First-principles data

When Pd8Ga2Bi [C2/m] (on the lattice of Pd8Si2Bi) is calculated with r2SCAN+SOC, the density of states N(E) averaged over approximately EF ± 0.4 eV is 0.392 states/eV per atom.
When In3Al3P5Sb [P3m1, No. 156] (biaxially strained by -1.5% in the (10-10) plane) is calculated with TM, the density of states N(E) averaged over approximately EF ± 0.4 eV is 0.080 states/eV per atom.
We ran SevenNet-l3i5 (machine-learned potential) on Mg6CdAl [P4/mmm, No. 123] and found that its lowest optical phonon frequency at Γ (imaginary shown as negative) is 77.60 cm-1.
We ran HSE06 on ordered BeSiP1.5Sb0.5 [C2, No. 5] and found that its E_f is -0.28 eV atom⁻¹.
We ran r2SCAN on InAl2P3 [C2/m, No. 12] (0.5 GPa) and found that its distance from indium to the furthest atom in its first coordination sphere is 2.664 Å and its change in cell volume is -0.659 %.
We ran HSE06 on FeS [P6_3/mmc, No. 194] (remark: doubtful: a missing or small moment may come from starting with too little spin, or none) and found that its calculated band gap is 1.06 eV. Experimentally, FeS (hexagonal troilite, P-62c) has a band gap of 0.04 eV.
We ran r2SCAN+D3(BJ) on TeO2 [P4_2/mbc, No. 135] and found that its atomic volume is 16.0 A^3/atom. Experiment gives TeO2 (P41212) a volume of 14.66 Å³/atom (diffraction).
We ran SOGGA on Zn3PrBi2 [P-3m1] (+1.2% biaxial strain in the (0001) plane) and found that its net spin moment is 0.43 μB/atom.